MACE-MPA-0 (machine-learned potential) gives Nb2RuFe in P4/mmm a C44 of 53.60 GPa, a Poisson's ratio νH in the Hill approximation of 0.401, an isotropic aggregate VP of 5.276 km/s, an aggregate shear-wave velocity VS of 2.141 km/s and a Debye temperature from elastic constants of 290.5 K. PBEsol predicts that fcc Hf has a C44 of 67.33 GPa. PET-OMat-S (machine-learned potential) predicts that MgCu3O4 in P3m1 has a C44 of 21.69 GPa. SevenNet-l3i5 (machine-learned potential) gives Ga5P4As in R3m a C44 of 32.47 GPa, a Poisson's ratio νH in the Hill approximation of 0.273, an empirical-model Hv of 5.575 GPa, an isotropic aggregate VP of 5.272 km/s, an aggregate shear-wave velocity VS of 2.945 km/s and a Debye temperature from elastic constants of 351.8 K. SevenNet-0 (machine-learned potential) predicts that HgMg3S2Se2 in P3m1 has a C44 of 12.51 GPa, a Poisson's ratio νH in the Hill approximation of 0.353, an isotropic aggregate VP of 4.137 km/s, an aggregate shear-wave velocity VS of 1.969 km/s and a Debye temperature from elastic constants of 222.4 K. MACE-MPA-0 (machine-learned potential) gives TiAl2NbCo8 in R3m a C44 of 62.65 GPa. PET-OMat-S (machine-learned potential) gives PtGeSTe in R3m a C44 of 37.73 GPa, a Poisson's ratio νH in the Hill approximation of 0.342, an isotropic aggregate VP of 3.474 km/s, an aggregate shear-wave velocity VS of 1.704 km/s and a Debye temperature from elastic constants of 207.6 K. PET-OMat-S (machine-learned potential) gives Hf2Zr2C3N in R-3m a C44 of 171.3 GPa. PET-OMat-S (machine-learned potential) gives PrRh3C2 in P6/mmm a C44 of 81.26 GPa. When TaC (Fm-3m) is measured, the C44 is 153 GPa (B1, single crystal, ultrasonics), the Poisson's ratio is 0.24 (experiment of Brown et al. 1966) and the Debye temperature is 590 K (rock salt, powder, calorimetric, specific heat). PBE predicts that rock-salt TaC has a C44 of 184.7 GPa, a Poisson's ratio νH in the Hill approximation of 0.221, an isotropic aggregate VP of 6.592 km/s, an aggregate shear-wave velocity VS of 3.944 km/s and a Debye temperature from elastic constants of 583.3 K. PET-OMAD-S (machine-learned potential) gives Hf2SiC in P4/mmm a C44 of 47.44 GPa, a Poisson's ratio νH in the Hill approximation of 0.295, an isotropic aggregate VP of 5.143 km/s, an aggregate shear-wave velocity VS of 2.775 km/s and a Debye temperature from elastic constants of 370.3 K. PET-OMat-S (machine-learned potential) predicts that TiRhAl2 in R-3m has a C44 of 42.31 GPa, a Poisson's ratio νH in the Hill approximation of 0.346, an isotropic aggregate VP of 5.583 km/s, an aggregate shear-wave velocity VS of 2.710 km/s and a Debye temperature from elastic constants of 363.8 K. PET-OMat-S (machine-learned potential) gives BaAg2Se2 in I4/mmm a C44 of 12.33 GPa, a Poisson's ratio νH in the Hill approximation of 0.336, an isotropic aggregate VP of 3.261 km/s, an aggregate shear-wave velocity VS of 1.622 km/s and a Debye temperature from elastic constants of 183.8 K. SevenNet-l3i5 (machine-learned potential) gives Mg3Zn2S3Se2 in R3m a C44 of 14.69 GPa, a Poisson's ratio νH in the Hill approximation of 0.350, an isotropic aggregate VP of 4.963 km/s, an aggregate shear-wave velocity VS of 2.381 km/s and a Debye temperature from elastic constants of 278.7 K. EAM (force field) predicts that Fe8CoNi3 in P-3m1 has a C44 of 37.21 GPa, a Poisson's ratio νH in the Hill approximation of 0.366, an isotropic aggregate VP of 4.770 km/s, an aggregate shear-wave velocity VS of 2.191 km/s and a Debye temperature from elastic constants of 326.3 K. PET-MAD-S 1.6 (machine-learned potential) predicts that δ-WN in P-6m2 has a C44 of 91.45 GPa. SevenNet-0+D3(BJ) (machine-learned potential) predicts that Al2AsSb in P-4m2 has a C44 of 28.20 GPa, a Poisson's ratio νH in the Hill approximation of 0.342, an empirical-model Hv of 3.332 GPa, an isotropic aggregate VP of 4.755 km/s, an aggregate shear-wave velocity VS of 2.330 km/s and a Debye temperature from elastic constants of 264.4 K. PBEsol predicts that L12 VIr3 (on the lattice of TaIr3) has a C44 of 225.1 GPa, a Poisson's ratio νH in the Hill approximation of 0.198, an isotropic aggregate VP of 5.300 km/s, an aggregate shear-wave velocity VS of 3.252 km/s and a Debye temperature from elastic constants of 436.9 K. SevenNet-l3i5 (machine-learned potential) predicts that ScBi2TiO6 in R3 has a C44 of 31.56 GPa, a Poisson's ratio νH in the Hill approximation of 0.258, an isotropic aggregate VP of 3.556 km/s, an aggregate shear-wave velocity VS of 2.030 km/s and a Debye temperature from elastic constants of 282.7 K. Experiment gives CuAlTe2 (chalcopyrite, I-42d) a Debye temperature of 303 K. SevenNet-0 (machine-learned potential) gives CuAlTe2 in P3m1 a C44 of 13.84 GPa, a Poisson's ratio νH in the Hill approximation of 0.354, an isotropic aggregate VP of 3.679 km/s, an aggregate shear-wave velocity VS of 1.747 km/s and a Debye temperature from elastic constants of 192.6 K. PET-OMat-S (machine-learned potential) predicts that MnCo3 in P4/mmm has a C44 of 129.8 GPa, a Poisson's ratio νH in the Hill approximation of 0.286, an isotropic aggregate VP of 5.418 km/s, an aggregate shear-wave velocity VS of 2.967 km/s and a Debye temperature from elastic constants of 437.4 K. LDA predicts that BiSbS3 in R3m has a C44 of 34.79 GPa and a Poisson's ratio νH in the Hill approximation of 0.235. PET-OMAD-S+D3(BJ) (machine-learned potential) predicts that Zn3SeTe2 in P3m1 has a C44 of 20.43 GPa. PET-OMat-S (machine-learned potential) predicts that MgCdWGeO6 in R3 has a C44 of 44.68 GPa, a Poisson's ratio νH in the Hill approximation of 0.317, an isotropic aggregate VP of 5.063 km/s, an aggregate shear-wave velocity VS of 2.622 km/s and a Debye temperature from elastic constants of 372.0 K. r²SCAN gives CsCl-type LaHg a C44 of 24.42 GPa, a Poisson's ratio νH in the Hill approximation of 0.372, an isotropic aggregate VP of 2.821 km/s, an aggregate shear-wave velocity VS of 1.274 km/s and a Debye temperature from elastic constants of 138.2 K. MACE-MPA-0+D3(BJ) (machine-learned potential) predicts that BaCaTi2O6 in P4mm has a C44 of 29.69 GPa, a Poisson's ratio νH in the Hill approximation of 0.315, an isotropic aggregate VP of 6.312 km/s, an aggregate shear-wave velocity VS of 3.283 km/s and a Debye temperature from elastic constants of 472.5 K. PET-OMat-S (machine-learned potential) predicts that PtPd2NiSi2 in P3m1 has a C44 of 61.96 GPa, a Poisson's ratio νH in the Hill approximation of 0.354, an isotropic aggregate VP of 4.695 km/s, an aggregate shear-wave velocity VS of 2.232 km/s and a Debye temperature from elastic constants of 305.8 K. PET-OMat-S (machine-learned potential) predicts that ScInN2 in R-3m has a C44 of 74.48 GPa. GFN1-xTB (tight binding) predicts that Ti3VWC5 in R3m has a C44 of 160.1 GPa, a Poisson's ratio νH in the Hill approximation of 0.276, an isotropic aggregate VP of 7.708 km/s, an aggregate shear-wave velocity VS of 4.285 km/s and a Debye temperature from elastic constants of 675.6 K. EAM (force field) gives TiCoAl2 in R3m (remark: doubtful: it relaxed to a cell whose proportions differ from the given one's by over 8%) a C44 of 32.40 GPa, a Poisson's ratio νH in the Hill approximation of 0.316, an isotropic aggregate VP of 5.742 km/s, an aggregate shear-wave velocity VS of 2.978 km/s and a Debye temperature from elastic constants of 397.8 K. Experimentally, W (Im-3m) has a C44 of 160.7 GPa (single crystal, 300 K, adiabatic). revPBE gives W a C44 of 141.6 GPa. PET-OMat-S (machine-learned potential) predicts that MnFeSb in P4/nmm has a C44 of 23.33 GPa and a largest normal-mode wavenumber at the simulation cell's Brillouin-zone center of 252.1 cm⁻¹.